{"compound": "Pt₂MnAl", "space_group": "P4/mmm", "method": "DFT-r2SCAN", "V/N [A^3/atom]": 14.5}
{"compound": "caesium calcium chloride (CsCaCl₃)", "space_group": "R3̄c", "method": "DFT-r2SCAN", "electronic dielectric permittivity ε_el (r2SCAN meta-GGA)": 2.66}
{"compound": "Rb₅AuSn₄", "space_group": "P1̄", "method": "DFT-r2SCAN", "calculated energy gap [eV]": 1.18}
{"compound": "Rb₂Li₂GeO₄", "space_group": "P1̄", "method": "DFT-r2SCAN", "V/N [A^3/atom]": 15.0}
{"compound": "Pb2ReO5", "space_group": "C2/m", "method": "DFT-PBEsol", "ρ [g/cc]": 8.97}
{"compound": "cesium strontium iodide (CsSrI₃)", "space_group": "Cmcm", "method": "DFT-PBE", "formation energy from the elements [eV per atom]": -1.68}
{"compound": "La₄Cu₃ReO₁₂", "space_group": "Pmmn", "method": "DFT-r2SCAN", "V/N [A^3/atom]": 15.1}
{"compound": "Ce₃CuZn₂Al₃", "space_group": "P6̄2m", "method": "DFT-PBE", "site magnetic moment (max.) [μ_B]": 0.62, "magnetization [T]": 0.00, "absolute spin polarisation at the Fermi level [%]": 0.0, "ferromagnetic stabilization energy relative to the lowest competing magnetic order [meV per magnetic atom]": -1}
{"compound": "Al₂V₃Mo₇O₁₈", "space_group": "P1", "method": "r2SCAN+U", "V/N [A^3/atom]": 10.9}
{"compound": "ThNi₂Si₂", "space_group": "I4/mmm", "method": "DFT-r2SCAN", "formation energy from the elements [eV per atom]": -0.86}
{"compound": "TbCu₃S₃", "space_group": "R3̄", "method": "DFT-HSE06", "remark": "4f moments left out", "net spin moment [μB/atom]": 0.00}
{"compound": "Ba₄Ge₁₅Si₈", "space_group": "Pm3̄n", "method": "DFT-r2SCAN", "formation energy from the elements [eV per atom]": -0.15}
{"compound": "CuFeCl₄", "space_group": "P4̄2c", "method": "r2SCAN+rVV10", "calculated smallest direct band-gap energy E_g,dir [eV]": 0.93}
{"compound": "KAg₃S₂", "space_group": "P3̄m1", "method": "DFT-HSE06", "calculated energy gap [eV]": 2.59}
{"compound": "La₁₃Ni₂Zn₄", "space_group": "Immm", "method": "DFT-r2SCAN", "V/N [A^3/atom]": 30.8}
{"compound": "LaHfCo₆B₄", "space_group": "Pmmm", "method": "DFT-r2SCAN", "remark": "the magnetic order is undecided", "net spin moment [μB/atom]": 0.01}
{"compound": "NaCl-type gadolinium monoarsenide", "experiment": "volume = 25.08 Å³/atom (diffraction)", "method": "r2SCAN+rVV10", "V/N [A^3/atom]": 25.2}
{"compound": "Ge2SeS", "space_group": "Pmc21", "experiment": "Ge2SeS (alloy, Pnma): band gap = 1.38 eV (polarised absorption and photoreflectance)", "method": "DFT-HSE06", "calculated energy gap [eV]": 0.41}
{"compound": "LiWN₂", "space_group": "P6₃/mmc", "method": "DFT-PBE", "ρ [g/cc]": 9.11, "energy relative to the most stable decomposition products [meV/atom]": 53, "cohesive energy (E_coh) [eV per atom]": 5.68, "DOS(E_F) [per eV per atom]": 0.64}
{"compound": "Ba3PbN", "space_group": "Pm-3m", "method": "DFT-PBE", "site magnetic moment (max.) [μ_B]": 0.26, "magnetization [T]": 0.03, "absolute spin polarisation at the Fermi level [%]": 19, "ferromagnetic stabilization energy relative to the lowest competing magnetic order [meV per magnetic atom]": 4}
{"compound": "Li₄₇N₁₁Te₇", "space_group": "Cm", "method": "DFT-r2SCAN", "V/N [A^3/atom]": 12.8}
{"compound": "K₃Sb₂(NO₃)₂F₇", "space_group": "C2/m", "method": "r2SCANh", "formation energy from the elements [eV per atom]": -1.86}
{"compound": "In2IBr", "space_group": "Amm2", "method": "HSEsol", "V/N [A^3/atom]": 33.5}
{"compound": "neptunium(VI) oxide (NpO₃)", "space_group": "Pnma", "method": "DFT-r2SCAN", "site magnetic moment (max.) [μ_B]": 0.94, "magnetization [T]": 0.00, "ferromagnetic stabilization energy relative to the lowest competing magnetic order [meV per magnetic atom]": -20}
{"compound": "Na₂CdSnSe₄", "space_group": "I4̄2m", "method": "r2SCAN+rVV10", "formation energy from the elements [eV per atom]": -0.83}
{"compound": "Hf₅Sn₂Se₁₂", "space_group": "C2/m", "method": "DFT-HSE06", "calculated smallest direct band-gap energy E_g,dir [eV]": 1.27}
{"compound": "Mo5Te7Se3", "space_group": "Cm", "method": "DFT-HSE06", "calculated smallest direct band-gap energy E_g,dir [eV]": 1.53}
{"compound": "NaLiSr2F6", "space_group": "P21/c", "method": "DFT-r2SCAN", "V/N [A^3/atom]": 13.2}
{"compound": "K₃NCl₆", "space_group": "C2/m", "method": "DFT-r2SCAN", "ρ [g/cc]": 1.92, "cohesive energy (E_coh) [eV per atom]": 2.90}
{"compound": "calcium indium sulfide (CaIn₂S₄)", "space_group": "P3̄m1", "experiment": "CaIn2S4 (Fd-3m): optical gap = 2.03 eV (powder, direct, hydrothermal microspheres, UV-Vis DRS Tauc plot)", "method": "DFT-HSE06", "calculated energy gap [eV]": 1.59}
{"compound": "Pd₃S₄Cl₂", "space_group": "C2/m", "method": "r2SCAN+rVV10", "ρ [g/cc]": 4.73, "energy relative to the most stable decomposition products [meV/atom]": 30, "cohesive energy (E_coh) [eV per atom]": 3.60}
{"compound": "beta-trimagnesium diarsenide", "experiment": "Mg3As2 (cubic, Ia-3): band gap = 2.6 eV; Mg3As2 (phase not stated): density = 3.148 g/cm³ (298 K, cubic)", "method": "DFT-HSE06", "calculated smallest direct band-gap energy E_g,dir [eV]": 1.69, "ρ [g/cc]": 3.49}